DFT-PBEsol run on NaLiZnTe2 (sodium lithium zinc telluride) in P3m1 finished: directional harmonic mean hole mass ⟨1/m_h*⟩⁻¹ = 0.362 m0, Hill shear modulus = 14.50 GPa, isotropic Young's modulus in the Voigt–Reuss–Hill (VRH) scheme = 37.02 GPa, stiffness matrix element C11 = 57.26 GPa, stiffness matrix element C12 = 21.97 GPa
DFT (LDA) run on half-Heusler titanium cobalt antimonide in F-43m (remark: doubtful) finished: directional harmonic mean hole mass ⟨1/m_h*⟩⁻¹ = 0.757 m0 [measured: hole mass 1.9 m_e (half-Heusler C1b, single crystal, heavy holes, ARPES)]
DFT-PBEsol run on CsAgSiC in Ama2 (remark: doubtful) finished: directional harmonic mean hole mass ⟨1/m_h*⟩⁻¹ = 2.881 m0
DFT (r2SCAN) run on ordered In0.8Al0.2Sb in I-4 finished: directional harmonic mean hole mass ⟨1/m_h*⟩⁻¹ = 0.068 m0
N12 run on KCuTe (potassium copper telluride) in Cmcm finished: directional harmonic mean hole mass ⟨1/m_h*⟩⁻¹ = 1.010 m0
PBEsol+D3(BJ) run on Mg3PI3 in Pm (remark: doubtful) finished: directional harmonic mean hole mass ⟨1/m_h*⟩⁻¹ = 0.622 m0
PBEsol+D3(BJ) run on KCdSbI5Br in P1 (remark: doubtful) finished: directional harmonic mean hole mass ⟨1/m_h*⟩⁻¹ = 1.806 m0
HLE17 run on BePb3S4 (beryllium lead sulfide) in I-42m finished: directional harmonic mean hole mass ⟨1/m_h*⟩⁻¹ = 0.610 m0
LMBJ run on AgZn2AlS3O in Cm (remark: doubtful) finished: directional harmonic mean hole mass ⟨1/m_h*⟩⁻¹ = 1.296 m0
TASK run on ordered RhBiSe0.75S0.25 in R3 finished: directional harmonic mean hole mass ⟨1/m_h*⟩⁻¹ = 0.328 m0
DFT (r2SCAN) run on Pb2BiInS5 in Cmc21 finished: directional harmonic mean hole mass ⟨1/m_h*⟩⁻¹ = 0.593 m0
r2SCAN-L run on LiLuTe2 (lithium lutetium telluride) in R-3m finished: directional harmonic mean hole mass ⟨1/m_h*⟩⁻¹ = 0.407 m0